{"formula": "CuInF4", "sg": "C2/m", "case": "-0.8% biaxial strain in the (001) plane", "xc": "DFT-LDA", "volume [Å³ per atom]": 12.9}
{"formula": "monoclinic Al8 Ba1 Ca1", "sg": "C2/m", "xc": "PET-OMAD-S (machine-learned potential)", "remark": "doubtful", "bulk modulus [GPa]": 52}
{"formula": "Sr2Cl2BrI", "sg": "R3m", "case": "+2.4% biaxial strain in the (0001) plane", "xc": "DFT (PBE)", "volume [Å³ per atom]": 35.8}
{"formula": "hexagonal Ge1 Pd4 Si1", "sg": "P-6", "case": "-2.25% equibiaxial strain in (0001)", "xc": "DFT (PBE)", "density of states within about 0.4 eV of the Fermi level [states/eV per atom]": 0.233, "energy relative to the unstrained cell [meV/atom]": 7.204, "mean in-plane stress, positive in tension [GPa]": -3.478}
{"formula": "orthorhombic boron nitride", "sg": "Fmm2", "case": "biaxially strained by +2.4% in the (010) plane, cell otherwise fixed", "xc": "GFN1-xTB (tight binding)", "remark": "without LO-TO splitting", "highest zone-center phonon frequency [cm⁻¹]": 1118, "observed": "unstrained BN (hexagonal, AA' stacking, P63/mmc): highest zone-centre phonon 1367 cm⁻¹ (infrared spectroscopy)"}
{"formula": "Pb3GeSe4", "sg": "Pm-3m", "xc": "DFT (PBEsol)", "volume [Å³ per atom]": 26.7}
{"formula": "cobalt bromide", "case": "two-dimensional crystal", "xc": "hybrid DFT (HSE06)", "net magnetic moment [μB per atom]": 1.00}
{"formula": "CrVO4-type PVO4", "sg": "Cmcm", "case": "-1.2% uniaxial strain along [100]", "xc": "PBEsol0", "remark": "not the ground state", "net magnetic moment [μB per atom]": 0.33}
{"formula": "tetragonal Cd1 Fe1 Ir1 Pb1", "sg": "P4mm", "xc": "DFT (PBEsol)", "net magnetic moment [μB per atom]": 0.64}
{"formula": "Ga8Se5S3", "sg": "P3m1", "case": "+0.5% biaxial strain in the (0001) plane", "xc": "HSE06@PBE", "calculated smallest direct gap [eV]": 1.782}
{"formula": "orthorhombic As2 B3 P1", "sg": "Imm2", "case": "+2.4% equibiaxial strain in (100)", "xc": "DFT (r2SCAN)", "remark": "without LO-TO splitting", "highest zone-center phonon frequency [cm⁻¹]": 729}
{"formula": "4H-germanium", "sg": "P63/mmc", "xc": "PET-OMat-S (machine-learned potential)", "energy relative to the P43212 structure [meV/atom]": -130.7}
{"formula": "tetragonal F1 O4 Pb3 V1", "sg": "I4/mcm", "xc": "PBE+U", "formation energy [eV per atom]": -1.77}
{"formula": "orthorhombic Cu2 O5 Zn3", "sg": "Imm2", "xc": "SevenNet-l3i5 (machine-learned potential)", "bulk modulus [GPa]": 125}
{"formula": "trigonal Mo1 S1 Te3 W1", "sg": "P3m1", "xc": "rev-vdW-DF2", "volume [Å³ per atom]": 23.3}
{"formula": "hexagonal Ga2 Y1", "sg": "P6/mmm", "xc": "MACE-MPA-0 (machine-learned potential)", "remark": "without LO-TO splitting", "highest zone-center phonon frequency [cm⁻¹]": 256}
{"formula": "rhombohedral As3 In5 P2", "sg": "R3m", "xc": "DFT (r2SCAN)", "formation energy [eV per atom]": -0.38}
{"formula": "orthorhombic Hf1 O8 Si2 Zr1", "sg": "C222", "xc": "DFT (r2SCAN)", "calculated smallest direct gap [eV]": 4.124}
{"formula": "tetragonal As1 In1 Pt6", "sg": "P4/mmm", "xc": "DFT (PBE)", "density [g/cm³]": 17.33, "mean distance to the nearest neighbour [Å]": 2.822, "lattice constant a [Å]": 4.042, "lattice constant c [Å]": 7.976, "mean distance from the As site to its 12 nearest neighbours [Å]": 2.826}
{"formula": "monoclinic Bi1 K1 O6 Ti2", "sg": "C2/m", "xc": "MACE-MPA-0 (machine-learned potential)", "volume [Å³ per atom]": 16.8}
{"formula": "orthorhombic Hf3 N2 O3", "sg": "Cmcm", "case": "+2.25% uniaxial strain parallel to [001]", "xc": "HSE06@PBE", "calculated band gap [eV]": 4.66}
{"formula": "antimony(III) telluride", "case": "two-dimensional crystal", "xc": "HSE06@PBE", "electron affinity [eV]": 3.91}
{"formula": "Sc2InN3", "sg": "P-3m1", "case": "+3% biaxial strain in the (0001) plane, other dimensions held", "xc": "GW (G0W0 from PBE)", "calculated band gap [eV]": 2.10}
{"formula": "orthorhombic lead monoxide", "sg": "Cmc21", "case": "lattice fixed to that of SnO", "xc": "rev-vdW-DF2", "calculated band gap [eV]": 1.58, "observed": "unstrained PbO (tetragonal alpha-PbO, P4/nmm): band gap 1.9 eV (optical measurement)"}